First-principles data

Compound	Symmetry	System	measured	Method	E_form [eV atom⁻¹]
GeO2	Pnma	-	GeO2 (P3121): formation enthalpy -550 kJ/mol (298 K, thermochemical tables)	HSE06	-1.6
CsYS2	P63/mmc	-	-	r2SCAN+rVV10	-2.2
Ni6Cd2B	Fm-3m	-	-	PBE	-0.1
Ti4N5	C2/m	-	-	r²SCAN	-1.7
ZrTi8	P6/mmm	-	-	r²SCAN	0.0
LiNi2MnO4	C2/c	-	-	r2SCAN+U	-1.7
Hf9Mo3Re2	P63/mmc	-	-	r²SCAN	-0.1
Mg3Sn2P4Te	P1	-	-	r²SCAN	-0.5
orthorhombic Ca3AsN	-	-	-	r²SCAN	-1.3
ThMnCuGe2	Cmme	-	-	r²SCAN	-0.5
UReB4	Cmmm	nonmagnetic calculation	-	r²SCAN	-0.6
FeSi-type OsSi	-	-	formation enthalpy -65.2 kJ/mol (298 K)	r²SCAN	-0.4
LuY2BiO6	R3	-	-	HSE06	-3.0
Hg4SeF2	Fmm2	-	-	r2SCAN+D4	-0.8
CsReO4	I41/a	-	CsReO4 (Pnma): formation enthalpy -1076 kJ/mol (298 K)	r2SCANh	-2.0
Na4Ni2Sn5O14	C2	-	-	r2SCAN+U	-1.8
Mn3W2Br12	P2/m	-	-	r2SCAN+U+rVV10	-0.9
Si3Br7	R-3	-	-	r2SCAN+D4	-0.6
Sr2CoNbO6	Fm-3m	-	-	r²SCAN	-2.8
AgAlS2	R-3m	-	-	r2SCAN+rVV10	-0.8
KGa2	Imma	-	-	r²SCAN	-0.1
BaPt	Fm-3m	-	-	PBE	-0.7
LaVON2	Cmcm	-	-	PBE	-1.7
LuTiBi	I4/mmm	-	-	r²SCAN	-0.5
MnWO4	I41md	-	MnWO4 (monoclinic, P2/c): formation enthalpy -1305 kJ/mol (298 K)	PBE+U	-2.2
Rb2TiTaTe6	P2/c	-	-	PBEsol	-0.6
TlSe-type TlS	-	-	formation enthalpy -52.72 kJ/mol, or -0.2732 eV/atom (298 K)	r²SCAN	-0.3
β-KBiP2Se6	-	-	-	PBE+D3	-0.4
KGaO2	Pna21	-	-	PBE	-1.8
Tl2MgThS4	C2/c	-	-	r2SCAN+rVV10	-1.4
YB2C2	Pbam	-	-	PBE	-0.4
Zr2PdZn	Fm-3m	-	-	PBE	-0.4